{"compound": "cubic perovskite SrFeO3", "space_group": "Pm-3m", "method": "r2SCAN meta-GGA", "formation energy [eV per atom]": -2.3}
{"compound": "Cs2S3", "space_group": "Cmc21", "method": "the RPA on the volume (on PBEsol's orbitals)", "volume by the RPA [Å³ per atom]": 34.01, "experimental value": "volume 34.21 Å³/atom (diffraction)"}
{"compound": "UMnC2", "space_group": "Pnma", "method": "r²SCAN+rVV10", "formation energy [eV per atom]": -0.2}
{"compound": "orthorhombic Rb3NbSe2S2", "space_group": "Fmm2", "method": "r²SCAN+rVV10", "density [g/cm³]": 3.53, "energy above competing phases [meV/atom]": 33, "cohesive energy [eV/atom]": 3.98}
{"compound": "monoclinic Na2LaBiTe4", "space_group": "P2/m", "method": "HSE06+D3", "theoretical least direct gap [eV]": 2.12, "density [g/cm³]": 5.98}
{"compound": "tetragonal KAgReCl6", "space_group": "P4_2/mmc", "method": "r2SCAN meta-GGA", "volume [Å³ per atom]": 28}
{"compound": "LaHfNbO6", "space_group": "C2", "method": "DFT (PBE)", "volume [Å³ per atom]": 14}
{"compound": "monoclinic Cr2WMoO8", "space_group": "C2", "method": "r2SCAN meta-GGA", "largest atomic moment [μB]": 2.49, "magnetisation [T]": 0.00, "lead of parallel spins over the best other order [meV per magnetic atom]": -4}